First-principles data

HfRb₂Te₃ [Cmc2₁] was studied in DFT (PBE), where its density equals 4.62 g/cm^3, its energy above the convex hull of competing phases equals 9 meV/atom and its atomisation energy per atom equals 3.53 eV per atom.

NiPt₃ [P4/mmm] was studied in DFT (PBEsol), where its E_f equals -0.1 eV per atom.

Within GW (G₀W₀@r2SCAN), NaNbS₂ [P6₃/mmc] (start: r²SCAN) is found to have a calculated band gap of 1.1 eV.

Ag₃F₂₂Mo₃ [P4/m] was studied in r2SCAN+U, where its density equals 3.57 g/cm^3, its energy above the convex hull of competing phases equals 52 meV/atom and its density of states at the Fermi energy equals 0.15 per eV per atom.

Within r2SCAN+rVV10, Br₇SSc₃ [P3m1] is found to have an average volume per atom of 28 Å3/atom.

Co₂MnS₆ [Pnnm] was studied in DFT (PBE), where its highest magnetic moment on any atom equals 0.50 μB, its μ_0M_s equals 0.09 T, its magnitude of the spin polarization at the Fermi level equals 62 % and its energy of the lowest non-ferromagnetic order relative to the ferromagnetic state equals 3 meV per magnetic atom.

Within r2SCAN meta-GGA, AsBaMnSb [P4/nmm] is found to have a calculated band gap of 0.0 eV.

P₄S₁₃ [P1] was studied in PBE+D3, where its total magnetic moment per atom equals 0.0 μ_B/atom.

Within r2SCAN+rVV10 with independent particles and HSE06's gap, at 589 nm, RbAuBr₄ (rubidium tetrabromoaurate) [P2₁/c] (gap: HSE06, wavelength: 589, thickness: 500) is found to have a n at 589 nm (for ħω < direct Eg) of 2.43 and a double refraction at 589 nm (if that is longer than the direct-gap wavelength) of 0.368.

Cu3BSe4 [I-42m] was studied in HSEsol, where its average volume per atom equals 18 Å3/atom.

Within r2SCAN meta-GGA, AuLa₂Pt₆ [R3̄m] is found to have an average volume per atom of 19 Å3/atom.

Within DFT (PBE), RuP₄ (ruthenium tetraphosphide) [C222₁] is found to have a total magnetic moment per atom of 0.0 μ_B/atom.

Within RPBE, C₂NbSc₂ [P3̄m1] (compare: elements) is found to have a RPBE equilibrium volume of 14.88 Å3/atom and a RPBE enthalpy of formation ΔHf at 0 K of -0.576 eV per atom.

Within r2SCAN meta-GGA, CsAu5Si2P8 [Pm] is found to have a K0 of 37 GPa.

AuLi₂RbSi₄ [Pmmn] was studied in r2SCAN+rVV10, where its E_f equals -0.1 eV per atom.

CdReF6 [R-3] was studied in r2SCAN meta-GGA, where its total magnetic moment per atom equals 0.0 μ_B/atom.

Ar₂F₆PTl [P3̄m1] was studied in r2SCAN meta-GGA, where its E_f equals -2.2 eV per atom.

Within r2SCAN+rVV10, B₂CPrRh₂ [I4/mmm] is found to have an E_f of -0.7 eV per atom.

Pd₂SbTm [Fm3̄m] was studied in r2SCAN meta-GGA, where its E_f equals -0.9 eV per atom.

Cl₅CuLi₄ [P2₁/m] was studied in r2SCAN meta-GGA, where its E_f equals -1.7 eV per atom.

Within r2SCAN meta-GGA, P₂Sn₂Sr [P3̄m1] is found to have a total magnetic moment per atom of 0.0 μ_B/atom.

Within an optimally tuned hybrid with spin-orbit coupling, Ca2GeSiN4 [I-4] is found to have a calculated band gap of 5.5 eV.

Ni₃Ta [P6₃/mmc] was studied in r2SCAN meta-GGA, where its average volume per atom equals 12 Å3/atom. When Ni3Ta (Pmmn) is measured, the volume is 12.22 Å³/atom (diffraction).

Within GW (G₀W₀@r2SCAN), Li₇MgN₃ [R3̄m] (start: r²SCAN) is found to have a calculated band gap of 3.2 eV.

LiC2O4(BF4) [Cm] was studied in r2SCAN meta-GGA, where its total magnetic moment per atom equals 0.0 μ_B/atom.

Within r2SCAN meta-GGA, 6H-Ba₃CaO₉Ru₂ is found to have a total magnetic moment per atom of 0.0 μ_B/atom.

Cs₂F₆VZn [Fm3̄m] was studied in r2SCAN+U (remark: the magnetic order is undecided), where its total magnetic moment per atom equals 0.3 μ_B/atom.

Al₅RhY₃ [R3̄m] was studied in r2SCAN meta-GGA, where its E_f equals -0.7 eV per atom.

KSbSr [Pnma] was studied in r2SCAN+rVV10, where its E_f equals -1.0 eV per atom.

Within r2SCAN+rVV10, Cs2Ag3TlP2 [R-3m] is found to have an average volume per atom of 29 Å3/atom.

AsCoNb [Pnma] was studied in r2SCAN meta-GGA, where its density equals 9.01 g/cm^3, its energy above the convex hull of competing phases equals 32 meV/atom, its atomisation energy per atom equals 5.17 eV per atom and its density of states at the Fermi energy equals 0.40 per eV per atom.

AcCuSn [I4₁md] was studied in r2SCAN meta-GGA, where its K0 equals 66 GPa.